DFT results

* C (Fd$\bar{3}$m): hybrid DFT (HSE06) length of lattice vector a 3.546 Å [experiment: a = 3.567 Å (diamond, natural diamond)]
* AuSrSi$_3$ (I4mm): r²SCAN+rVV10 E$_{coh}$ 4.43 eV/atom
* BaSrTi2O6 (Fm-3m): DFT (LDA) length of lattice vector a 7.793 Å
* Cr2O3 (R-3c): hybrid DFT (HSE06) atomic volume 10 Å³ per atom [experiment: volume = 9.65 Å³/atom (diffraction)]
* bcc W: DFT-PBEsol atomic volume 16 Å³ per atom [experiment: volume = 15.85 Å³/atom (diffraction)]
* MgCu2-type Pt$_2$Ce: r²SCAN+rVV10 atomic volume 19 Å³ per atom
* CaV2O6 (C2/m), on the r2SCAN structure: LC-ωPBE calculated energy gap 10.2 eV
* spinel V$_2$FeO$_4$: LAK atomic volume 11 Å³ per atom [experiment: volume = 10.79 Å³/atom (diffraction)]
* AlNb$_4$C$_3$ (P6$_3$/mmc): DFT (r2SCAN) c$_{13}$ 134 GPa, c$_{33}$ 361 GPa, c$_{44}$ 167 GPa
* alpha-Li$_3$N: BEEF-vdW calculated energy gap 1.1 eV [experiment: band gap = 2.2 eV (300 K)]
* cubic V$_3$Si: optB86b-vdW length of lattice vector a 4.675 Å [experiment: a = 4.712 Å]
* ThSi2 (P6/mmm): BEEF-vdW atomic volume 20 Å³ per atom [experiment: volume = 19.35 Å³/atom (diffraction)]
* TiCaSiO$_5$ (C2/c): PBE0 K$_0$ 136 GPa [experiment: bulk modulus = 131.4 GPa (titanite structure, A2/a, isothermal, high-pressure phase, fit to data above 3.6 GPa, K' fixed at 4, high-pressure X-ray diffraction)]
* Zn$_2$CaP$_2$ (P$\bar{3}$m1): PBE0 length of lattice vector a 4.036 Å, cell length c 6.820 Å [experiment: a = 4.038, c = 6.836 Å (trigonal P-3m1 Zintl phase, powder X-ray diffraction refinement)]
* Heusler AlTiNi$_2$: optB88-vdW spin moment at the Ni site 0.00 Bohr magnetons
* CsCl-type AlFe: rVV10 formation energy -0.3 eV/atom [experiment: formation enthalpy = -50 kJ/mol (thermochemical measurement)]